Calculated properties

With optB86b-vdW, we obtain for europium sulfide (Eu3S4) [I-43d] a net magnetic moment of 2.71 μB per atom.
Calculations on defect stannite In2HgTe4 (using the r2SCAN-rVV10 relaxed structure) with QSGW yield a calculated least direct gap of 1.56 eV. In experiments on it, the band gap is 0.9 eV (defect stannite, single crystal, 300 K, direct, E perpendicular to c, electroreflectance).
Calculations on yttrium cobalt boride (YCo3B2) [P6/mmm] with r2SCAN yield a spin moment of Co of 0.62 μB.
With HSEsol, we obtain for zinc-blende InAs [F-43m] an electronic permittivity of 12.1. In the lab, it shows an electronic permittivity of 11.7.
With r2SCAN+D4, we obtain for hematite (Fe2O3) an elastic constant C33 of 314 GPa, an elastic constant C44 of 82.8 GPa and an elastic constant C66 of 92.7 GPa. In experiments on it, the C33 is 299.2 GPa (single crystal, 298 K, ultrasonic), the C44 is 85.69 GPa (hematite, single crystal, 298 K) and the C66 is 93.5 GPa (hematite, single crystal).
With revPBE+D3, we obtain for MgCu2-type Al2Ce a volume of 19.8 Å³ per atom. In the lab, it shows a volume of 21.74 Å³/atom (diffraction).
With revPBE, we obtain for tetragonal TlSe [I4/mcm] a formation energy of -0.26 eV per atom. Experimentally, it has a formation enthalpy of -14.57 kcal/mol (298 K).
With r2SCANh, we obtain for Ag2Mo2O7 [P-1] a calculated least direct gap of 2.97 eV. As measured, Ag2Mo2O7 (P-1) has a smallest direct gap of 2.71 eV (diffuse reflectance).